DFT results

Crystal; Space group; Theory; Calculated band gap [eV]; measured
cubic spinel ZnAl2S4; -; r2SCAN+rVV10; 2.87; band gap 3.42 eV (spinel)
vacancy-ordered double perovskite Rb2SnBr6; Fm-3m; HSE; 2.05; -
double perovskite Ba2MgUO6; -; HSE; 4.04; -
rhombohedral Cs3Ag3P2 (cesium silver phosphide); R-3m; HSE; 2.12; -
RbNaCu2O4; P21/m; HSE; 2.67; -
cubic ZnSc2S4 (zinc scandium sulfide); Fd-3m; an optimally tuned hybrid with spin-orbit coupling; 1.92; band gap 2.07 eV (powder, diffuse reflectance)
spinel Y2CdS4; Fd-3m; GW (G0W0 from r2SCAN); 2.70; -
NaCoH4; Cmcm; GGA-PBE; 0.15; -